{"formula": "ZnTiO3", "sg": "Pm-3m", "case": "at 8 GPa", "xc": "BLYP", "lowest Γ-point phonon frequency excluding acoustic modes (imaginary reported as negative) [cm^-1]": -299.9}
{"formula": "SnBiSbTe₄", "case": "two-dimensional (2D) nanosheet, uniaxially strained in-plane by +3%, normal to a shortest lattice vector", "xc": "HSE06@PBE", "ionization potential [eV]": 5.3}
{"formula": "MgBi", "sg": "P6̄m2, no. 187", "xc": "r2SCAN", "remark": "doubtful: it relaxed to a cell whose proportions differ from the given one's by over 8%", "average volume per atom [A^3/atom]": 28}
{"formula": "CoPdNi2", "sg": "Pmm2", "xc": "PET-OMat-S (machine-learned potential)", "ΔEf [eV/atom]": 0.1}
{"formula": "rock-salt TiN", "sg": "Fm-3m", "case": "+1.5% biaxial strain in the (001) plane", "xc": "GFN1-xTB (tight binding)", "average volume per atom [A^3/atom]": 9, "lab value": "unstrained TiN (Fm-3m): volume = 9.51 Å³/atom (diffraction)"}
{"formula": "Ag₃NbS₄", "sg": "P4̄3m, no. 215", "xc": "PBE", "lowest Γ-point phonon frequency excluding acoustic modes (imaginary reported as negative) [cm^-1]": 45.81, "average electronic part of the relative permittivity": 4.881, "n_avg (long-wavelength limit, mean over directions)": 2.209, "Δn (ne − no)": 0.000}
{"formula": "Ag3Cu2NiIn2", "sg": "Amm2", "xc": "LDA", "remark": "doubtful: it includes the strain energy of another functional's geometry", "ΔEf [eV/atom]": 0.0}
{"formula": "hafnia", "sg": "Pca2₁, no. 29", "case": "uniaxially strained by +1.6% along [010]", "xc": "PBEsol", "hole conductivity effective mass (directional harmonic mean) [m_e]": 1.802, "energy relative to the unstrained structure [meV atom⁻¹]": 2.772, "axial stress under uniaxial loading (tensile positive) [GPa]": 5.364}
{"formula": "PtCuAl3", "sg": "P3m1", "xc": "PBE", "stiffness matrix element C33 [GPa]": 292.0, "stiffness matrix element C44 [GPa]": 67.50, "isotropic Poisson ratio (VRH)": 0.264, "longitudinal sound velocity vl (polycrystalline) [km/s]": 5.515, "transverse sound velocity vt of the polycrystalline aggregate [km/s]": 3.125, "elastic Debye temperature θD [K]": 412.4}
{"formula": "NiZnGa₂", "sg": "P3̄m1, no. 164", "xc": "PET-MAD-S 1.6 (machine-learned potential)", "average volume per atom [A^3/atom]": 16}
{"formula": "PtPdTe₂Se₂", "sg": "Pm, no. 6", "xc": "MACE-MPA-0 (machine-learned potential)", "modulus of rigidity (Hill average) [GPa]": 21.89, "isotropic Young's modulus in the Voigt–Reuss–Hill (VRH) scheme [GPa]": 58.04}
{"formula": "LaNi2Ge2", "sg": "I4/mmm", "case": "+0.5% uniaxial strain along [001]", "xc": "PBEsol", "average volume per atom [A^3/atom]": 17}